Calculated properties

Within TM, Pt2Se3 [R-3m] (remark: doubtful: it includes the strain energy of another functional's geometry) is found to have a formation energy of -0.15 eV/atom.
Within MS2, bcc Y (at p = 2 GPa) is found to have a calculated band gap of 0.00 eV. As measured, Y (α, P63/mmc) at ambient pressure has a band gap of 0 eV (a metal, no gap).
Within HSE12, Lu5N3O3 [Pmm2] is found to have a calculated smallest direct gap of 3.967 eV.
Within r2SCAN+D4, Bi2S4Sr [R-3m] (remark: doubtful: it includes the strain energy of another functional's geometry) is found to have a formation energy of -1.02 eV/atom.
Within PET-MAD-S 1.6 (machine-learned potential), MgSe2Zn [P-6m2] is found to have an elastic constant C44 of 28.14 GPa, a Poisson's ratio (Hill average) of 0.338, a longitudinal speed of sound in a polycrystal of 4.343 km/s, a transverse speed of sound in a polycrystal of 2.150 km/s and an elastic Debye temperature of 251.2 K.
Within r2SCAN, CaGa6Ni [P4/mmm] is found to have a bulk modulus of 79 GPa.
8H-CSi [P63mc] ((11-20) biaxial strain, ε = -0.8%) was studied in EDIP (force field), where its energy relative to the unstrained cell equals 2.041 meV/atom and its mean in-plane stress, positive in tension equals -3.964 GPa.
Within PBEsol, FeSi2Ti2 [Immm] is found to have a density of states within about 0.2 eV of the Fermi level of 0.720 states/eV per atom, a shear modulus (Hill average) of 110.7 GPa, a Young's modulus (Hill average) of 276.0 GPa, a Poisson's ratio (Hill average) of 0.247, a longitudinal speed of sound in a polycrystal of 8.037 km/s and a transverse speed of sound in a polycrystal of 4.660 km/s.
Be2Si2P3As [Fmm2] (P1 order with 67% unlike pairs) was studied in PBEsol, where its volume equals 17.1 Å³/atom.
Within r2SCAN, YSiO [R-3m] is found to have a lattice constant a of 3.782 Å, a lattice constant c of 24.99 Å, a density of 4.279 g/cm³ and a mean distance to the nearest neighbour of 2.298 Å.
BiIrTi6 [Pm-3] (at p = 6 GPa) was studied in vdW-DF-cx, where its volume equals 15.9 Å³/atom.
Within r2SCAN, C4H14Br2CoN2O6 [P21/c] is found to have a shear modulus (Hill average) of 6.75 GPa, a Young's modulus (Hill average) of 17.26 GPa, a largest spin moment on one atom of 2.637 μB, a Poisson's ratio (Hill average) of 0.278, a longitudinal speed of sound in a polycrystal of 3.208 km/s and a transverse speed of sound in a polycrystal of 1.778 km/s.
BMo2Sn [R3m] was studied in PET-OMat-S (machine-learned potential), where its formation energy equals -0.11 eV/atom.
Within BLYP, InMn2Rh3 [P4/mmm] (uniaxially strained by -1.6% along [001]) is found to have a density of states within about 0.2 eV of the Fermi level of 0.634 states/eV per atom, a spin polarisation near the Fermi level of 70.15 % and a largest spin moment on one atom of 3.408 μB.
Cd6S3SeTe2 [Cm] was studied in Stillinger-Weber (force field), where its shear modulus (Hill average) equals 29.53 GPa, its Young's modulus (Hill average) equals 74.55 GPa, its Poisson's ratio (Hill average) equals 0.262, its longitudinal speed of sound in a polycrystal equals 4.108 km/s, its transverse speed of sound in a polycrystal equals 2.332 km/s and its elastic Debye temperature equals 253.7 K.
CaCd [Pnma] (on the lattice of CaZn) was studied in optPBE-vdW, where its calculated band gap equals 0.00 eV.
Within r2SCAN, SnTe4Y2 [Cm] (at p = 2 GPa) is found to have a volume of 33.4 Å³/atom.
CoMgPb [P4/nmm] was studied in r2SCAN, where its formation energy equals 0.17 eV/atom.
Within PBEsol, TeZn [P6422] ((11-20) biaxial strain, ε = -3.6%) is found to have a mean electron effective mass of 0.05 m_e. When unstrained TeZn (phase not stated) is measured, the electron mass is 0.122 m_e (3.5 K, cyclotron resonance).
GaHgLa [P63/mmc] (keeping the LaZnGa lattice) was studied in HISS, where its density of states within about 0.2 eV of the Fermi level equals 0.479 states/eV per atom.
CuMgZr [P4/nmm] was studied in TPSS, where its calculated band gap equals 0.00 eV.
As2O6Pd [P-31m] ((10-10) biaxial strain, ε = -0.5%) was studied in PET-MAD-S 1.6 (machine-learned potential), where its energy relative to the unstrained cell equals 0.352 meV/atom and its mean in-plane stress, positive in tension equals -1.117 GPa.
SeTe2 [P63mc] (input geometry: Cmc2_1, No. 36) was studied in LDA, where its energy relative to the P63mc structure equals -0.01 meV/atom.
Within r2SCAN, Ge2Pb2Si [Cm] is found to have a density of states within about 0.2 eV of the Fermi level of 0.127 states/eV per atom.
Within r2SCAN, AgCuPS4 [I-4] ((001) biaxial strain, ε = -0.75%) is found to have a lattice constant a of 5.876 Å, a lattice constant c of 8.705 Å, a density of 3.653 g/cm³, a mean distance to the nearest neighbour of 2.143 Å, a shortest distance from P to its first shell of neighbours of 2.045 Å and a longest distance from P to its first shell of neighbours of 2.045 Å.
CoNi2Se4 [C2/m] (+0.5% biaxial strain in the (010) plane) was studied in PBEsol, where its volume equals 15.7 Å³/atom.
Within HSE06, In2O7Si2 [C2/m] ((010) biaxial strain, ε = -3%) is found to have a longest distance from Si to its first shell of neighbours of 1.630 Å and a strain normal to the (010) plane of 3.349 %.
Al8IrNi2PtRh4 [Imm2] (uniaxially strained by -4.5% along [001]) was studied in MACE-MPA-0 (machine-learned potential), where its energy relative to the unstrained cell equals 15.79 meV/atom and its uniaxial stress, positive in tension equals -7.201 GPa.
C2CuN3 [Cmcm] (shear strain of +3.6% between the [001] and [100] directions) was studied in DD-RSH-CAM, where its onset of strong absorption (10 per μm) equals 5.106 eV, its reflectance at 589 nm equals 10.73 %, its refractive index at 589 nm equals 1.974, its extinction coefficient at 589 nm equals 0.000, its refractive index at 193 nm equals 2.196 and its extinction coefficient at 193 nm equals 0.959.
Ba2BiO6Ta [C2/m] (uniaxially strained by -1% along [100]) was studied in PET-MAD-S 1.6 (machine-learned potential), where its energy relative to the unstrained cell equals 0.816 meV/atom and its uniaxial stress, positive in tension equals -1.667 GPa.
Within SOGGA, AuSb2U [P4/nmm] ((001) biaxial strain, ε = +2%) is found to have a net magnetic moment of 0.00 μB/atom. As measured, unstrained AuSb2U (P4/nmm) has a saturation moment per atom of 0.2 μB (1.9 K, spontaneous magnetization).
Within Stillinger-Weber (force field), CdHg2S2Se [R3m] ((0001) biaxial strain, ε = -0.75%) is found to have a volume of 25.7 Å³/atom.